DFT results

When β-hafnium molybdate [C2/c, monoclinic] (+2% isotropic strain within the (001) plane) is calculated with PET-MAD-S 1.6 (machine-learned potential), the min. optical phonon freq. at Γ (imag. as negative) is 63.80 1/cm.
When LaTlO3 [P63/mmc, hexagonal] is calculated with AM05, the min. optical phonon freq. at Γ (imag. as negative) is -69.56 1/cm.
When InAlO3 [R3m] is calculated with DFT-PBEsol, the min. optical phonon freq. at Γ (imag. as negative) is 179.9 1/cm, the orientationally averaged electronic relative permittivity ε_r,∞ is 4.011, the orientation-averaged phonon thermal conductivity at 300 K is 28.30 W/m·K, the lattice contribution to the thermal conductivity normal to the c axis at 300 K is 30.55 W/m·K, the lattice contribution to the c-axis thermal conductivity at 300 K is 23.79 W/m·K and the orientation-averaged phonon thermal conductivity at 300 K for isotopically pure material is 28.35 W/m·K.
We ran r²SCAN+D3(BJ)-ATM on Al2WO6 [P-31m, trigonal] and found that its min. optical phonon freq. at Γ (imag. as negative) is 265.7 1/cm, its orientationally averaged electronic relative permittivity ε_r,∞ is 4.833, its long-wavelength index of refraction (isotropic average) is 2.198 and its signed birefringence (n_ε − n_ω) is 0.157.
When potassium calcium bromide [Cmcm, orthorhombic] (-1.5% isotropic strain within the (001) plane) is calculated with DFT-r2SCAN, the min. optical phonon freq. at Γ (imag. as negative) is 42.51 1/cm.
We ran DFT-r2SCAN on Ag2CdSiSe4 [I-42m, tetragonal] (uniaxial strain ∥ [001]: +0.5%) and found that its min. optical phonon freq. at Γ (imag. as negative) is 27.75 1/cm.
When dititanium nitride [P-3m1, trigonal] (+1.2% shear, axes [11-20] and [1-100]) is calculated with DFT-PBEsol, the min. optical phonon freq. at Γ (imag. as negative) is 194.5 1/cm.
We ran DFT-HSE06 on SrTaN2 [R-3m, rhombohedral] and found that its min. optical phonon freq. at Γ (imag. as negative) is 111.9 1/cm.
We ran DFT-r2SCAN on In3ScO6 [R-3] and found that its min. optical phonon freq. at Γ (imag. as negative) is 93.92 1/cm, its orientationally averaged electronic relative permittivity ε_r,∞ is 4.303, its long-wavelength index of refraction (isotropic average) is 2.075 and its signed birefringence (n_ε − n_ω) is -0.032.
We ran SevenNet-l3i5 (machine-learned potential) on ZrWCoSi2 [I-4m2] (+1.5% biaxial strain in the (110) plane) and found that its min. optical phonon freq. at Γ (imag. as negative) is 23.00 1/cm.
We ran DFT-PBEsol on CsRbK2I4 [P2/m, monoclinic] and found that its min. optical phonon freq. at Γ (imag. as negative) is 24.01 1/cm, its orientationally averaged electronic relative permittivity ε_r,∞ is 2.923 and its long-wavelength index of refraction (isotropic average) is 1.710.
When CsAlTe2 [C2] is calculated with PET-OMAD-S (machine-learned potential) (remark: doubtful), the min. optical phonon freq. at Γ (imag. as negative) is 18.49 1/cm.
We ran DFT-r2SCAN on BaCa2O3 [Immm, orthorhombic] and found that its min. optical phonon freq. at Γ (imag. as negative) is -99.90 1/cm.
When 2H-WSe2 [P63/mmc] (+4.5% shear strain between [1-100] and [11-20]) is calculated with r²SCAN+D3(BJ), the min. optical phonon freq. at Γ (imag. as negative) is 21.61 1/cm.
When Pt5Au [Cmmm, orthorhombic] is calculated with DFT-r2SCAN, the min. optical phonon freq. at Γ (imag. as negative) is 89.87 1/cm.
We ran DFT-r2SCAN on wurtzite boron phosphide (+1.5% isotropic strain within the (11-20) plane) and found that its min. optical phonon freq. at Γ (imag. as negative) is 225.7 1/cm.
We ran DFT-PBEsol on LaAg2Al2 [I4/mmm, tetragonal] and found that its min. optical phonon freq. at Γ (imag. as negative) is 58.58 1/cm, its phonon-limited basal-plane resistivity at 300 K is 23.55 micro-ohm cm, its ρ_c (phonon-limited, 300 K) is 17.66 micro-ohm cm, its dimensionless electron–phonon coupling λ_el-ph is 0.455 and its electronic mean free path at T = 300 K is 6.218 nm.
When RbCsI2O6 [Pm, monoclinic] is calculated with DFT-PBEsol, the min. optical phonon freq. at Γ (imag. as negative) is 44.83 1/cm, the orientationally averaged electronic relative permittivity ε_r,∞ is 3.793 and the long-wavelength index of refraction (isotropic average) is 1.948.
When Ti4TaWAl6 [C2/m, monoclinic] is calculated with DFT-PBEsol, the min. optical phonon freq. at Γ (imag. as negative) is 64.48 1/cm.
We ran PET-OMat-S (machine-learned potential) on Sc3CoIn2 [P4/mmm, tetragonal] (+1.2% isotropic strain within the (110) plane) and found that its min. optical phonon freq. at Γ (imag. as negative) is 69.15 1/cm.
We ran DFT (LDA) on MgYPdAg [F-43m, cubic] and found that its min. optical phonon freq. at Γ (imag. as negative) is 75.64 1/cm.
When Y2InSe [R-3m] is calculated with PET-MAD-S 1.6 (machine-learned potential), the min. optical phonon freq. at Γ (imag. as negative) is 95.02 1/cm.
When Cu2GaBiO6 [R3, rhombohedral] is calculated with DFT-PBEsol, the min. optical phonon freq. at Γ (imag. as negative) is 83.98 1/cm.
We ran DFT-HSE06 on Ir2InSn [P4/mmm, tetragonal] and found that its min. optical phonon freq. at Γ (imag. as negative) is 65.38 1/cm.
We ran DFT-r2SCAN on MgHgBeS3 [Imm2, orthorhombic] (-3% isotropic strain within the (001) plane) and found that its min. optical phonon freq. at Γ (imag. as negative) is 26.19 1/cm.
When LaScPt2Zn [I-4m2, tetragonal] (+3% isotropic strain within the (001) plane) is calculated with HSEsol, the min. optical phonon freq. at Γ (imag. as negative) is 68.76 1/cm.
When Ca3Cd2Cu2As4 [P-3m1, trigonal] (-2.25% biaxial strain parallel to (11-20), zero out-of-plane strain) is calculated with DFT-r2SCAN, the min. optical phonon freq. at Γ (imag. as negative) is 51.98 1/cm.
When lanthanum orthoantimonate [C2/c, monoclinic] is calculated with r²SCAN+D4, the min. optical phonon freq. at Γ (imag. as negative) is 98.11 1/cm, the orientationally averaged electronic relative permittivity ε_r,∞ is 4.065 and the long-wavelength index of refraction (isotropic average) is 2.016.
When chalcopyrite silver indium telluride is calculated with DFT-r2SCAN, the min. optical phonon freq. at Γ (imag. as negative) is 29.06 1/cm, the orientation-averaged phonon thermal conductivity at 300 K is 2.316 W/m·K, the lattice contribution to the thermal conductivity normal to the c axis at 300 K is 2.243 W/m·K and the orientation-averaged phonon thermal conductivity at 300 K for isotopically pure material is 2.322 W/m·K. In the lab, AgInTe2 (I-42d) shows a thermal conductivity of 1.55 W/(m K) (chalcopyrite) and a thermal conductivity of 1.57 W/(m K) (polycrystal, 295 K, less the electrons' part, laser flash).
When NaLiIn2Se4 [I-4, tetragonal] is calculated with PET-OMAD-S+D3(BJ) (machine-learned potential), the min. optical phonon freq. at Γ (imag. as negative) is 42.89 1/cm.
When ZnSc2SnN4 [I-4, tetragonal] is calculated with DFT-r2SCAN, the min. optical phonon freq. at Γ (imag. as negative) is 156.4 1/cm, the orientationally averaged electronic relative permittivity ε_r,∞ is 6.188, the long-wavelength index of refraction (isotropic average) is 2.488 and the signed birefringence (n_ε − n_ω) is 0.003.
We ran DFT-PBEsol on Ga3AlBSb5 [R3m, rhombohedral] and found that its min. optical phonon freq. at Γ (imag. as negative) is 33.30 1/cm.